DFT results

We ran DFT (PBEsol) on CsAcSeS [P2/m] and found that its incompressibility is 34 GPa.

When YHfPtPd [F-43m, #216] is calculated with DFT (PBEsol), the incompressibility is 142 GPa.

Measurements on unstrained ZnWO4 (P2/c) find a static permittivity of 15 (microwave permittivity). We ran DFT (PBEsol) on ZnWO4 [P2/c] (-1.2% uniaxial strain along [001]) and found that its static dielectric constant ε0 is 19.

We ran WC on NaGeP [P63mc, #186] and found that its direction-averaged hole mass mh (harmonic mean) is 0.410 m_e.

When FeNiAl2 [P4/mmm, #123] (in the unit cell of FePdAl2) is calculated with r2SCAN meta-GGA, the wavenumber of the lowest-lying optical phonon at the Brillouin zone centre (negative if imaginary) is 167.7 cm^-1.

When Rb2AsOF5 [I4mm, #107] is calculated with r2SCAN meta-GGA, the cell parameter a is 5.905 Å, the unit-cell parameter c is 8.991 Å, the ρ is 3.781 g cm⁻³, the mean nearest-neighbour (NN) spacing is 2.037 Å, the smallest first-neighbour distance of rubidium is 2.991 Å and the longest center-to-vertex distance in the Rb coordination polyhedron is 3.154 Å.

When RbBaSrTlI6 [R3, #146] is calculated with optB88-vdW, the V/N is 51 A^3/atom.

We ran HSE06 hybrid DFT on BeAg2PbS4 [I-4, #82] (remark: doubtful: it includes the strain energy of another functional's geometry) and found that its E_form is -0.4 eV atom⁻¹.

When CdAl2SeTe3 [P1, #1] is calculated with DFT (PBEsol), the static dielectric constant ε0 is 11.

We ran DFT (PBEsol) on SrPt3Zn2 [P6/mmm] and found that its elastic modulus C33 is 251.3 GPa, its elastic modulus C44 is 61.17 GPa, its polarization-averaged intraband plasma energy is 5.362 eV, its unscreened plasma energy in the basal plane is 3.878 eV, its bare c-axis plasma frequency ωp,c is 7.496 eV and its ρ0λ averaged over transport directions is 13.30 10⁻¹⁶ Ω m².

We ran DFT (PBEsol) on TiNbMoSi [P4mm, #99] and found that its Debye temperature (elastic) is 464.7 K.

When greenockite (CdS) (+2% [0001] uniaxial strain, lateral dimensions fixed) is calculated with DFT (PBEsol), the energy relative to the unstrained structure is 2.894 meV atom⁻¹ and the σ (uniaxial, tension positive) is 1.870 GPa.

We ran rSCAN on Ta3N2 [R-3c, #167] and found that its theoretical band-gap energy is 0.0 eV.

When YTeBr [Pmmn, #59] is calculated with r2SCAN+rVV10, the theoretical lowest direct bandgap is 1.738 eV.

We ran vdW-DF2 on Sr2AuZn [Amm2, #38] (remark: doubtful: it relaxed to a cell whose proportions differ from the given one's by over 8%) and found that its E_form is -0.7 eV atom⁻¹.

We ran HSE06 hybrid DFT on RbCdP [P4/nmm] and found that its theoretical lowest direct bandgap is 1.156 eV.

When Mo6ZnSi [Pm-3, #200] is calculated with DFT (PBEsol), the wavenumber of the lowest-lying optical phonon at the Brillouin zone centre (negative if imaginary) is 156.9 cm^-1, the electron-phonon mass enhancement parameter λ is 0.380 and the mean free path of electrons at 300 K is 6.254 nm.

When VAu [P4/mmm, #123] is calculated with r2SCAN+SOC, the V/N is 15 A^3/atom.

We ran DFT (PBEsol) on GaAl2As2Bi [I-4m2, #119] and found that its wavenumber of the lowest-lying optical phonon at the Brillouin zone centre (negative if imaginary) is 47.54 cm^-1.

We ran DFT (PBEsol) on HfSc3Ir2 [Fmm2, #42] and found that its E_form is -0.7 eV atom⁻¹.

We ran DFT (PBEsol) on MgScCoNi3 [R3m, #160] and found that its density of states N(E) averaged over approximately EF ± 0.4 eV is 1.051 states/eV per atom, its spin polarization P close to the Fermi level is -26.72 %, its GH is 75.47 GPa, its VRH-averaged elastic modulus E is 193.7 GPa, its Γ-point frequency of the computational cell's topmost phonon branch is 353.6 cm^-1 and its largest atomic spin magnetic moment is 0.696 μ_B.

We ran DFT (PBEsol) on NbW6 [R-3m] and found that its V/N is 16 A^3/atom.

When TaVNb2W2C6 [Amm2, #38] is calculated with BEEF-vdW, the E_form is -0.3 eV atom⁻¹.

When CsRbS [P42/mmc, #131] is calculated with DFT-LDA, the V/N is 38 A^3/atom.